Simulation summary

According to HSE06, YSc2AlN4 in R3m has a theoretical energy band gap of 1.17 eV.
According to r2SCAN+D3(BJ), ScIn₃AlN₅ in R3m, No. 160 (+3% strain applied along the [1-100] axis) has a mean atomic volume of 14.3 Å3/atom.
At the LDA level, Ba₂CdAs₂ in Cmc2₁, No. 36 shows an E_f of -1.06 eV atom⁻¹.
According to SevenNet-l3i5 (machine-learned potential), Rb₂AgAlBr₆ in Fm-3m, No. 225 has an E_f of -1.30 eV atom⁻¹.
As measured, unstrained ZnGeP2 (I-42d) has a volume of 20.05 Å³/atom (diffraction). At the r2SCAN level, chalcopyrite-type ZnGeP₂ (-0.5% equibiaxial strain in (110)) shows a mean atomic volume of 19.8 Å3/atom.
At the HSE06 level, AgIn₂SbTe₂ in I-4m2, No. 119 shows a mean atomic volume of 34.5 Å3/atom.
At the PBEsol level, Ti₂Li in I4/mmm, No. 139 shows a softest optical mode frequency at q = 0 (negative if unstable) of 150.1 cm-1.
According to HSE06, RbPdO6Br in P312 (on the lattice of CsPdO6Br) has a theoretical energy band gap of 3.21 eV.
At the PET-OMat-S (machine-learned potential) level, Mn3FeAl4 in P4/mmm (remark: doubtful: it relaxed to a cell whose proportions differ from the given one's by over 8%) shows a softest optical mode frequency at q = 0 (negative if unstable) of 110.5 cm-1.
According to r2SCAN, Au₂Cu₂SnBi in I4mm, No. 107 (remark: without LO-TO splitting) has a highest Γ-point phonon frequency of 181 cm-1.
At the mBEEF level, Y₃Co₂Ni in P4/mmm, No. 123 shows a magnetization M of 0.20 μB/atom.
According to PET-MAD-S 1.6 (machine-learned potential), FrKF2 in R-3m has a mean atomic volume of 24.5 Å3/atom.